Computed values

According to DFT-HSE06, rhombohedral Bi2Zr5S13 [R-3m] has a theoretical band gap of 1.01 eV.

According to DFT-r2SCAN, monoclinic Fe2SbTe3 [Pm] has a volume of 21.4 Å³/atom.

According to DFT-r2SCAN, tetragonal K2InGaTe4 [I-4] has a magnetic moment of 0.00 μB/atom.

According to r²SCAN+U, orthorhombic VO2 (vanadium dioxide) [Pca2_1] has a density of 4.69 g/cm³ and an energy above competing phases of -24 meV/atom. Experimentally, VO2 (monoclinic, P21/c) has a density of 4.65 g/cm³ (X-ray density).

According to r²SCAN+rVV10, stannite Cu2HgGeTe4 [I-42m] has a formation energy of -0.12 eV/atom.

According to DFT-PBE, orthorhombic Na2MgBeN2 [Cmc2_1] has a formation energy of -0.34 eV/atom.

According to DFT-PBE, B2 RhAl [Pm-3m] has a formation energy of -1.08 eV/atom. Measurements on it find a formation enthalpy of -212.7 kJ/mol (powder, direct synthesis calorimetry).

According to r²SCAN+U, triclinic V7O15 [P-1] has a formation energy of -2.38 eV/atom.

According to DFT-r2SCAN, tetragonal FeBe3 [I4/mmm] has a largest atomic moment of 1.77 μB, a magnetisation of 0.00 T, a size of the spin polarisation at Fermi level of 0.0 % and a lead of parallel spins over the best other order of -64 meV per magnetic atom.

At the DFT-HSE06 level, monoclinic RbLuW2O8 [C2/c] shows a volume of 13.2 Å³/atom.

According to r²SCAN+D4, rhombohedral BiAsTe3 [R3m] has a density of 6.96 g/cm³ and an energy above competing phases of 34 meV/atom.

According to DFT-r2SCAN, hexagonal ScAuAl [P-6m2] (nonmagnetic calculation) has a volume of 18.6 Å³/atom.

At the DFT-PBE level, UPTe [I4/mmm] shows a magnetic moment of 0.00 μB/atom. As measured, it has a saturation moment per atom of 0.4567 μB (5 K, spontaneous moment from easy-axis magnetisation).

At the r²SCAN with spin-orbit coupling level, rhombohedral TlHgF3 [R3c] shows a band gap with spin-orbit coupling in r2SCAN of 2.86 eV.

According to DFT-r2SCAN, triclinic LuWO4 [P-1] has a volume of 12.3 Å³/atom.

According to DFT-r2SCAN, hexagonal Na2CdSi [P6_3/mmc] has a bulk modulus of 33 GPa.

At the DFT-PBE level, rhombohedral Cu3NbMoO7 [R3m] (nonmagnetic calculation) shows a volume of 61.3 Å³/atom.

At the DFT-r2SCAN level, rhombohedral Fe8Al [R-3] shows a volume of 11.9 Å³/atom.

At the r²SCAN+rVV10 level, Na2NiO2 [C2/m] shows a formation energy of -1.40 eV/atom.

According to r²SCAN+U, Mo2O5 [Cmmm] has a formation energy of -1.90 eV/atom.

According to r²SCAN+rVV10, monoclinic BiCuHgOSe2 [P2_1/m] has a formation energy of -0.47 eV/atom.

At the r²SCAN+U level, monoclinic Sr2Co2O5 [Pm] shows a density of 5.20 g/cm³, an energy above competing phases of 25 meV/atom and a states at Fermi level of 0.07 per eV per atom.

According to DFT-r2SCAN, Ti5W3B4N4 [Amm2] has a density of 9.26 g/cm³, a cohesive energy of 6.91 eV/atom and a states at Fermi level of 0.36 per eV per atom.

According to DFT-HSE06, KAlO2 [I-42d] has a magnetic moment of 0.00 μB/atom.